Calculations on Ba2MnAl2O6 (R-3m) with PBEsol yield a formation energy from the elements of -2.4 eV atom⁻¹. With PET-OMat-S (machine-learned potential), we obtain for Cu4ZnCdSn2S8 (C2) (+2% equibiaxial strain in (001), other strain components zero) a strain-induced change in total energy of 7.468 meV/atom and an average in-plane stress (tensile positive) of 2.735 GPa. With r2SCAN, we obtain for NiAgCu2 (P2/m) ((100) biaxial strain, ε = -1%) a lattice parameter a of 4.495 angstrom, a length of lattice vector b of 2.641 angstrom, a unit-cell edge length c of 4.449 angstrom, a ρ_calc of 9.720 g/cm³, an avg. NN distance r_NN of 2.587 angstrom and a minimum first-shell distance around Ni of 2.587 angstrom. Calculations on Bi2Ge3O9 (P63/m) ((11-20) biaxial strain, ε = -1.2%) with r2SCAN+D3(BJ) yield a unit-cell edge length c of 9.735 angstrom, a ρ_calc of 6.383 g/cm³, an avg. NN distance r_NN of 1.796 angstrom, a minimum first-shell distance around O of 1.729 angstrom, a d_max from O to its first coordination shell of 1.785 angstrom and an out-of-plane strain normal to (11-20) of 0.640 %. When unstrained Bi2Ge3O9 (P63/m) is measured, a = 7.006, c = 9.786 Å (diffraction). Calculations on Ni3CuAl2 (P3m1) (-2.4% biaxial strain in the (11-20) plane) with r2SCAN yield a V/N of 12 Å^3/atom. Calculations on TaRuCoGa (P-42m) with HSE03 (remark: doubtful: it includes the strain energy of another functional's geometry) yield a ΔE vs. F-43m order of -19.03 meV/atom. With HISS, we obtain for W3Ru4Ti (I4/mmm) a B_0 of 323 GPa. Calculations on WNb3S7Te (Pm) (4.5 GPa) with r2SCAN+rVV10 yield a lattice parameter a of 5.707 angstrom, a length of lattice vector b of 3.299 angstrom, a unit-cell edge length c of 11.98 angstrom, a ρ_calc of 5.999 g/cm³, an avg. NN distance r_NN of 2.451 angstrom and a minimum first-shell distance around S of 2.387 angstrom. Calculations on LiNbIrAl (F-43m) with SCAN+rVV10 yield a V/N of 14 Å^3/atom. With PBEsol, we obtain for ZrTi2N3 (I4/mmm) (-1.5% uniaxial strain along [110]) a V/N of 10 Å^3/atom. Calculations on C9H8ClNO3 (P-1) (3 GPa) with rVV10 yield a V/N of 9 Å^3/atom. In experiments on C9H8ClNO3 (P-1) at ambient pressure, the volume is 10.76 Å³/atom (120 K, diffraction). With PET-OMat-S+D3(BJ) (machine-learned potential), we obtain for C2H3P (Cmc21) (4.5 GPa) (remark: doubtful: it relaxed to a cell whose proportions differ from the given one's by over 8%) a softest optical mode frequency at q = 0 (negative if unstable) of 106.0 cm^-1. With BEEF-vdW, we obtain for Ti2SiAsTe2 (P-4m2) (remark: without LO-TO splitting) a highest-frequency Γ mode without LO–TO splitting of 339 cm^-1. Calculations on 1T-vanadium ditelluride (P-3m1) (uniaxial ε_[0001] = +1%, ε_⊥ = 0) with rev-vdW-DF2 yield a strain-induced change in total energy of 0.159 meV/atom and an axial stress under uniaxial loading (tensile positive) of 0.273 GPa. With HSE06, we obtain for A15 trivanadium silicide a calculated energy gap of 0.0 eV. Experiment gives V3Si (Pm-3n) a band gap of 0 eV (a metal, no gap). Calculations on Fe3Al2Si4 (Cmcm) with HISS yield a calculated energy gap of 0.0 eV.